Simulation summary

At the HSEsol level, Ni2Co4Al3 in #164 shows a magnetic moment of 0.77 Bohr magnetons per atom.

At the DFT (r2SCAN) level, LaIrSbO6 in #149 ((0001) plane strained biaxially by -3%) shows a magnetic moment of 0.11 Bohr magnetons per atom.

According to HSE03, Mo2Co5Ir in #38 has a magnetic moment of 0.82 Bohr magnetons per atom.

According to vdW-DF-cx, Mo4Rh8Co3Ir in Cm has a magnetic moment of 0.11 Bohr magnetons per atom.

According to hybrid DFT (HSE06), Ba2LaRuO6 in #2 has a magnetic moment of 0.30 Bohr magnetons per atom.

At the r2SCAN+rVV10 level, Sc2TiVO6 in #146 (remark: not the ground state) shows a magnetic moment of 0.30 Bohr magnetons per atom.

According to DFT (PBEsol), MnNb2O6 in #136 has a magnetic moment of 0.56 Bohr magnetons per atom.

According to hybrid DFT (HSE06), CaMn2NP in #63 has a magnetic moment of 1.11 Bohr magnetons per atom.

At the optPBE-vdW level, Cu2Co3In3 in #189 shows a magnetic moment of 0.43 Bohr magnetons per atom.

At the mBEEF level, Fe3CoNi8 in Cmmm (+1% biaxial strain in the (001) plane) shows a magnetic moment of 1.39 Bohr magnetons per atom.

According to DFT (PBEsol), Ni2Co7 in Immm (+2% biaxial strain in the (100) plane, other dimensions held) has a magnetic moment of 1.43 Bohr magnetons per atom.

According to DFT (r2SCAN), Cr2TiW2N5 in #156 (+2% equibiaxial strain in (0001), other strain components zero) has a magnetic moment of 0.27 Bohr magnetons per atom.

At the DFT (r2SCAN) level, Co2Pt3 in #12 (using the Co2Ni3 cell parameters) shows a magnetic moment of 0.84 Bohr magnetons per atom.

According to PBEsol+SOC, MnCo2Al in Fm-3m has a magnetic moment of 1.01 Bohr magnetons per atom. When it is measured, the saturation moment per atom is 0.99 μB (polycrystal, 5 K, SQUID magnetometry).

At the B1WC level, CsScMnI6 in #149 ((0001) plane strained biaxially by -1.5%) shows a magnetic moment of 0.56 Bohr magnetons per atom.

According to HSE03, La4MnPdN4 in Cmmm has a magnetic moment of 0.38 Bohr magnetons per atom.